First-principles data

SrAuGe in I41md was studied in r²SCAN, where its density equals 7.87 g/cm³, its cohesive energy equals 3.78 eV/atom and its states at Fermi level equals 0.368 per eV per atom.
Within r²SCAN, Sr3AuPO2 in P63/mmc is found to have an energy of formation of -1.96 eV per atom.
V2Mn3Ge in Cmmm was studied in r²SCAN, where its largest atomic moment equals 3.30 μB, its magnetisation equals 0.70 T and its size of the spin polarisation at Fermi level equals 77 %.
FePd2ZnP in P4/nmm was studied in r²SCAN, where its largest atomic moment equals 2.38 μB, its magnetisation equals 0.00 T, its size of the spin polarisation at Fermi level equals 0.00 % and its lead of parallel spins over the best other order equals -190 meV per magnetic atom.
LiMnO2 (lithium manganese(III) oxide) in I41/a was studied in r²SCANh, where its largest atomic moment equals 3.27 μB, its magnetisation equals 0.00 T and its lead of parallel spins over the best other order equals -31 meV per magnetic atom. Experiment gives LiMnO2 (Pmmn) an ordered moment of 3.69 μB (for Mn, 11 K, neutron powder diffraction).
Within r²SCAN, Ir3O5 in Pmma is found to have an energy of formation of -0.81 eV per atom.
Within r²SCAN+rVV10, LaNbS4 in P2/c is found to have a calculated least direct gap of 1.34 eV.
Within HSE, SrNiF6 in R-3 is found to have a calculated least direct gap of 4.11 eV, a density of 4.36 g/cm³ and an energy above competing phases of -39 meV/atom.